La3MnBi5 (P63/mcm): calculated and measured properties

Lattice constant a
- calculated, GGA-PBE: 9.758 Å
- experiment: 9.714 Å (193 K, diffraction)

Lattice constant c
- calculated, GGA-PBE: 6.612 Å
- experiment: 6.488 Å (193 K, X-ray diffraction)

Volume
- calculated, GGA-PBE: 30.27 Å³/atom
- calculated, r²SCAN+rVV10: 29.73 Å³/atom
- calculated, r²SCAN: 30.34 Å³/atom
- experiment: 29.46 Å³/atom (193 K, diffraction)